Computed values

## Ag2Au (space group Fddd), Pd(Au) defect, 1 in 8
r²SCAN results
ΔE_sub: -0.1 eV

## Rh2V(010) (space group Pnma), 8.1 Å film
GGA-PBEsol results
E_surf: 2.6 J m-2

## Ca3Mg4 (space group P63/m)
r²SCAN+D3(BJ) results
density of states within about 0.4 eV of the Fermi energy: 0.732 states/eV per atom

## ZnBeTe2(010) (space group Pna2_1), 4.1 Å film
HSE12 results
calculated band-gap energy: 3.8 eV

## Pt5Y2Si2 (space group P4/mmm), V(Si)[0] defect, 36-atom cell, from the pure elements
r²SCAN results
energy of formation: 2.2 eV

## Zn2Ca2Sr(100) (space group I4/mmm), 9.8 Å film
HSE results
density of states within about 0.2 eV of the Fermi energy: 0.716 states/eV per atom

## PtCs2Cl2Br2 (space group Pmm2)
PET-OMat-S (machine-learned potential) results
enthalpy of formation: -1.4 eV per atom

## MgBaS2 (space group Pnma)
MACE-MPA-0+D3(BJ) (machine-learned potential) results
enthalpy of formation: -1.9 eV per atom

## W5Mo4 (space group C2/m), (100) surface, 18.9 Å film
r²SCAN+rVV10+SOC results
workfunction: 4.1 eV

## Sc5Sb4Se (space group Immm)
HSE results
calculated band-gap energy: 0.0 eV

## cubic perovskite SrCsF3, S(F) defect, 1 in 21
r²SCAN results
cell spin magnetic moment: 1 Bohr magnetons

## orthorhombic Cu2GeSe3
r²SCAN results
lattice parameter along the a axis: 3.986 Å
lattice constant b: 11.72 Å
cell length c: 5.538 Å
observed: a = 11.865, b = 3.953, c = 5.492 Å (polycrystal, powder XRD, on the paper's own axes)

## Ca4Ag3Bi8 (space group P-4m2)
r²SCAN results
density of states within about 0.4 eV of the Fermi energy: 0.556 states/eV per atom

## Cu2BaO2 (space group I4_1/amd), Pb(Cu) defect, 1 in 12
GGA-PBEsol results
remark: doubtful
calculated maximum gap around the Fermi energy: 0.216 eV

## SrCsSbBr6 (space group P312)
GGA-PBEsol results
m_e*: 1.07 m₀

## L12-ordered Pt3Co
rVV10 results
density of states within about 0.4 eV of the Fermi energy: 1.304 states/eV per atom
degree of spin polarisation around E_F: -40.99 %
highest spin magnetic moment among all atomic sites: 1.877 Bohr magnetons
observed: ordered moment = 1.64 μB (L1_2 ordered, for Co, bulk, chemically ordered, polarized neutron scattering)